First-principles data

1. ordered Al$_{0.75}$In$_{0.25}$N [C2/m]: SevenNet-l3i5 (machine-learned potential) average volume per atom 9.7 Å3/atom
2. Al2 As5 In4 Sb1 [P1]: r2SCAN meta-GGA average volume per atom 27.5 Å3/atom
3. Au1 Cu1 Ga1 Ni1 [F$\bar{4}$3m]: SevenNet-l3i5 (machine-learned potential) average volume per atom 13.9 Å3/atom
4. Ag1 B2 Li1 [P$\bar{6}$m2], under 6 GPa pressure: PBE+D3 average volume per atom 10.6 Å3/atom
5. Pt6GeSi2 [P31m]: PET-MAD-S 1.6 (machine-learned potential) average volume per atom 15.2 Å3/atom
6. 2H-Ag: CHGNet 0.3.0 (machine-learned potential) average volume per atom 18.0 Å3/atom [experimental value: volume 17.81 Å³/atom (diffraction)]
7. ZrTi3O8 [P-4m2], +1.5% uniaxial strain along [110]: DFT (PBEsol) average volume per atom 12.1 Å3/atom
8. Ag1 Fe1 Nb1 O4 [P4$_1$22]: PBE+U average volume per atom 13.2 Å3/atom
9. SnGeSi2O8 [Pmmm]: PET-MAD-S 1.6+D3(BJ) (machine-learned potential) average volume per atom 9.2 Å3/atom
10. Ge2 Ni1 Pt3 Si2 [Pm], biaxially strained by -1.5% in the (001) plane: DFT (PBEsol) average volume per atom 14.6 Å3/atom
11. Mo1 Nb3 Ru5 Ti1 [Pm], +3% axial strain in the [100] direction: MACE-MPA-0 (machine-learned potential) average volume per atom 15.6 Å3/atom
12. As4 Ga1 Sb3 [P3m1]: DFT (PBEsol) average volume per atom 28.7 Å3/atom
13. Ir1 Ni3 Si4 [Pm], biaxially strained by -1% in the (100) plane: MACE-MPA-0 (machine-learned potential) average volume per atom 12.6 Å3/atom
14. orthorhombic ZnGeN$_2$ [Pna2$_1$]: DFT (PBE) average volume per atom 11.7 Å3/atom [experimental value: volume 11.40 Å³/atom (diffraction)]
15. Co3 Fe4 Pd1 [Im$\bar{3}$m]: EAM (force field) average volume per atom 11.8 Å3/atom
16. ordered Hf$_{0.25}$Zr$_{0.75}$O$_2$ [Pmmm], under 3 GPa pressure: DFT (PBE) average volume per atom 10.9 Å3/atom
17. Ba4PbTi5O15 [P4/mmm]: DFT (PBE) average volume per atom 12.9 Å3/atom
18. TiTa [R-3m]: EAM (force field) average volume per atom 17.7 Å3/atom
19. PbSi5Ge6 [Cm]: MACE-MPA-0 (machine-learned potential) average volume per atom 23.0 Å3/atom
20. As1 Cd1 I1 Zn1 [R3m]: DFT-LDA average volume per atom 27.9 Å3/atom
21. Ga1 In1 O6 Sc2 [R3], biaxially strained by -2.4% in the (0001) plane: DFT (PBEsol) average volume per atom 11.1 Å3/atom
22. O6 Pb1 Sr2 Zr1 [P4mm]: SevenNet-0 (machine-learned potential) average volume per atom 15.4 Å3/atom
23. layered hexagonal ScN, -1% axial strain in the [0001] direction: DFT (PBEsol) average volume per atom 13.1 Å3/atom [experimental value: unstrained ScN (Fm-3m): volume 11.46 Å³/atom (diffraction)]
24. Sn [Pm$\bar{3}$m]: DFT (PBE) average volume per atom 29.9 Å3/atom [experimental value: Sn (I41/amd): volume 27.06 Å³/atom (298 K, diffraction)]